Calculated properties

[DFT-r2SCAN] CuCsC2 (space group No. 131): unit-cell parameter a = 4.915 Å, unit-cell parameter c = 9.285 Å, crystallographic density D_x = 3.264 g/cm³, avg. NN distance r_NN = 1.942 Å; vs experimental value: a = 4.941 Å (X-ray powder diffraction)
[DFT-HSE06] Bi3Ba4LiO12 (space group No. 229): unit-cell parameter a = 8.482 Å, crystallographic density D_x = 7.485 g/cm³, avg. NN distance r_NN = 2.248 Å, shortest Ba nearest-neighbour distance = 2.999 Å, longest Ba–neighbour distance in the first coordination sphere = 3.001 Å
[r²SCAN+D3(BJ)] C6H3I2NSe3 (space group No. 2): unit-cell parameter a = 7.290 Å, lattice parameter b = 8.120 Å, unit-cell parameter c = 9.957 Å, crystallographic density D_x = 3.529 g/cm³, avg. NN distance r_NN = 1.484 Å, shortest I nearest-neighbour distance = 2.106 Å
[DFT-r2SCAN] AlRe8Ti3 (space group No. 156), +3% isotropic strain within the (0001) plane: unit-cell parameter a = 5.302 Å, unit-cell parameter c = 8.143 Å, crystallographic density D_x = 13.90 g/cm³, avg. NN distance r_NN = 2.671 Å, shortest Al nearest-neighbour distance = 2.947 Å, longest Al–neighbour distance in the first coordination sphere = 3.223 Å
[DFT-HSE06] Mg6S5Se (space group No. 12): unit-cell parameter a = 6.409 Å, lattice parameter b = 11.10 Å, unit-cell parameter c = 6.407 Å, crystallographic density D_x = 2.975 g/cm³, avg. NN distance r_NN = 2.578 Å, angle β between the conventional lattice vectors a and c = 109.5 deg
[DFT-HSE06] GaZnAgS3 (space group No. 8), +2% isotropic strain within the (001) plane: unit-cell parameter a = 13.25 Å, lattice parameter b = 3.898 Å, unit-cell parameter c = 5.576 Å, crystallographic density D_x = 4.356 g/cm³, avg. NN distance r_NN = 2.335 Å, shortest Zn nearest-neighbour distance = 2.318 Å
[DFT-PBEsol] HgGeSe (space group No. 31): unit-cell parameter a = 3.800 Å, lattice parameter b = 7.078 Å, unit-cell parameter c = 5.553 Å, crystallographic density D_x = 7.830 g/cm³, avg. NN distance r_NN = 2.723 Å
[DFT-r2SCAN] ZnAgAu2 (space group No. 123): unit-cell parameter a = 2.957 Å, unit-cell parameter c = 7.565 Å, crystallographic density D_x = 14.24 g/cm³, avg. NN distance r_NN = 2.768 Å
[DFT-r2SCAN] higher manganese silicide Mn4Si7, [001] axis strained uniaxially by -1.6%: unit-cell parameter a = 5.474 Å, unit-cell parameter c = 16.87 Å, crystallographic density D_x = 5.470 g/cm³, avg. NN distance r_NN = 2.287 Å, shortest Si nearest-neighbour distance = 2.274 Å, longest Si–neighbour distance in the first coordination sphere = 2.880 Å; vs experimental value: unstrained Mn4Si7 (tetragonal Mn4Si7 type, P-4c2): density = 5.186 g/cm³; unstrained Mn4Si7 (tetragonal, P-4c2): a = 5.525, c = 17.489 Å (polycrystal, X-ray diffraction)
[DFT-r2SCAN] FeNi2Au (space group R-3m): unit-cell parameter a = 2.710 Å, unit-cell parameter c = 24.58 Å, crystallographic density D_x = 11.79 g/cm³, avg. NN distance r_NN = 2.494 Å, shortest Au nearest-neighbour distance = 2.710 Å, longest Au–neighbour distance in the first coordination sphere = 2.739 Å
[HSE06+D3] In6TeSe2S3 (space group P3m1), -2% uniaxial strain along [11-20]: unit-cell parameter a = 3.997 Å, unit-cell parameter c = 25.66 Å, crystallographic density D_x = 5.076 g/cm³, avg. NN distance r_NN = 2.603 Å, shortest In nearest-neighbour distance = 2.535 Å, longest In–neighbour distance in the first coordination sphere = 2.797 Å
[HSE06+D3] C18H12F4 (space group No. 2): unit-cell parameter a = 6.693 Å, lattice parameter b = 7.269 Å, unit-cell parameter c = 7.517 Å, crystallographic density D_x = 1.471 g/cm³, avg. NN distance r_NN = 1.165 Å, shortest C nearest-neighbour distance = 1.079 Å; vs experimental value: a = 6.752, b = 7.414, c = 7.515 Å (single crystal, 183 K, single-crystal X-ray diffraction, on the paper's own axes)